Simulation summary

With r2SCAN meta-GGA, we obtain for orthorhombic MnGdO₃ a lattice parameter a of 5.832 Å, a cell length b of 7.454 Å and a length of lattice vector c of 5.331 Å. In experiments on MnGdO3 (Pnma), a = 5.866, b = 7.431, c = 5.318 Å (diffraction, on the paper's own axes).